Simulation summary

Q: What does LAK give for marcasite FeTe2 (space group Pnnm)?
A: The volume is 27.8 Å3/atom.
Measurements on it find a volume of 21.44 Å³/atom (diffraction).

Q: What does r2SCAN meta-GGA give for PrLuSe3 (space group Cmcm)?
A: The volume is 26.4 Å3/atom.
Experiment gives it a volume of 25.67 Å³/atom (193 K, diffraction).

Q: What does vdW-DF2 give for gadolinium vanadate (space group I41/amd)?
A: The volume is 14.7 Å3/atom.
Measurements on it find a volume of 13.86 Å³/atom (293 K, diffraction).

Task: estimate the vdW-DF3-opt2 result for tetragonal Mn2B (space group I4/mcm).
Answer: volume 8.7 Å3/atom
As measured, Mn2B (I4/mcm) has a volume of 9.29 Å³/atom (diffraction).

Task: estimate the BEEF-vdW result for chromium trifluoride (space group R-3c).
Answer: volume 12.6 Å3/atom

Task: estimate the revPBE+D3 result for NaYbP2S6 (space group P-1).
Answer: volume 20.8 Å3/atom

Task: estimate the vdW-DF2 result for C14 HfMn2 (space group P63/mmc).
Answer: volume 14.8 Å3/atom
Measurements on it find a volume of 14.79 Å³/atom (diffraction).

Task: estimate the vdW-DF2 result for LuFe2O4 (space group R-3m).
Answer: volume 13.0 Å3/atom
When it is measured, the volume is 12.34 Å³/atom (diffraction).

Task: estimate the optB88-vdW result for ytterbium orthophosphate (space group I41/amd).
Answer: volume 11.9 Å3/atom
Experiment gives it a volume of 11.52 Å³/atom (diffraction).

Task: estimate the r²SCANh result for orthorhombic silver(I) sulfate.
Answer: volume 13.7 Å3/atom
As measured, Ag2SO4 (Fddd) has a volume of 13.40 Å³/atom (diffraction).

Q: What does HSEsol give for La4FeSb2Se10 (space group Pbcm)?
A: The volume is 24.6 Å3/atom.
Experimentally, La4FeSb2Se10 (Pbcm) has a volume of 25.19 Å³/atom (293 K, diffraction).

Task: estimate the vdW-DF-cx result for Heusler Ni2HfAl (space group Fm-3m).
Answer: volume 13.7 Å3/atom